Simulation summary

| Compound | Symmetry | Case | Method | Remark | Result | measured |
|---|---|---|---|---|---|---|
| magnesium zinc oxide MgZnO2 | P3m1, no. 156 | neutral Mg vacancy defect (Vac(Mg)) (site 3 of 4), 48-atom simulation cell | GGA-PBE | doubtful: the moment doesn't fit the electron count, so bands are partly filled on this k-mesh | total spin moment ms of the cell 1.585 μ_B; highest spin magnetic moment among all atomic sites 0.241 μ_B | - |
| lead tin sulfide PbSnS2 | Amm2, no. 38 | neutral S vacancy defect (Vac(S)) (5-fold site), 24-atom simulation cell | r2SCAN+rVV10 | - | computed largest gap near EF 0.500 eV; computed ε(lowest unoccupied) − ε(highest occupied) 0.332 eV | undoped PbSnS2 (Pnma): optical gap 1.05 eV |
| CaF2 | Pnma | - | GGA-PBE | - | atomic volume 13 Å³/atom | CaF2 (Fm-3m): volume 13.59 Å³/atom (diffraction) |
| Ta2NbC2Si | I4mm | Ti substituting for Nb, 1 in 5 | PET-MAD-S 1.6 (machine-learned potential) | - | energy of substitution -0.7 eV | - |